First-principles data

Y2CaS4 in I-4m2; r2SCAN+rVV10; volume: 24.1 Å³/atom
Ga2Ge3N4 in P1; DFT (r2SCAN); volume: 13.8 Å³/atom
Y9C in P6_3/mmc; DFT (r2SCAN); volume: 30.5 Å³/atom
Bi2Cd2AgNa3O in Immm; DFT (r2SCAN); volume: 22.7 Å³/atom
BeSrI4 in I4_1/a; DFT (r2SCAN); volume: 36.3 Å³/atom
PdCuC in Cmcm; DFT (r2SCAN); volume: 11.9 Å³/atom
AcSbS3 in P2_1/c; r2SCAN+rVV10; volume: 25.0 Å³/atom
Bi4PtScBa3 in C2/m, spin polarization neglected; DFT (r2SCAN); volume: 37.3 Å³/atom
SnFeMnSe3 in P2_1/m; r2SCAN+rVV10; volume: 22.4 Å³/atom
Nb2Sr3As4 in P2; DFT (r2SCAN); volume: 27.2 Å³/atom
MoSc3N5 in P6_3/mmc; DFT (r2SCAN); volume: 11.7 Å³/atom
CuSrO2 in P4_2/mmc; hybrid DFT (HSE06); volume: 13.7 Å³/atom
IrAu2Pt2O5 in Pmn2_1; DFT (r2SCAN); volume: 12.6 Å³/atom
NbMoO2 in P21/c; DFT (r2SCAN); volume: 12.7 Å³/atom
Ti2CoSe4 in C2/m; DFT (PBEsol); volume: 17.3 Å³/atom
Bi2IrO7 in P-1; r2SCAN+rVV10; volume: 13.2 Å³/atom
RuFe17Cu12O40 in P-1; DFT (r2SCAN); volume: 10.5 Å³/atom
HfMnLaO5 in Pbam; r2SCAN+U; volume: 13.2 Å³/atom
NiCsO2 in Cmce; r2SCAN+U; volume: 18.9 Å³/atom
AuZn2SbO6 in P-1; r2SCAN+rVV10; volume: 11.8 Å³/atom
Sn2GeAs4 in P-1; r2SCAN+rVV10; volume: 26.6 Å³/atom
LaCBr in C2/m; r2SCAN+rVV10; volume: 25.2 Å³/atom
FePO4 (ferric orthophosphate) in I4_1/amd; r2SCAN+U; volume: 9.8 Å³/atom; vs expt.: FePO4 (P3121): volume 13.62 Å³/atom (173 K, diffraction)
modderite (cobalt monoarsenide); DFT (r2SCAN); volume: 13.2 Å³/atom; vs expt.: volume 13.52 Å³/atom (diffraction)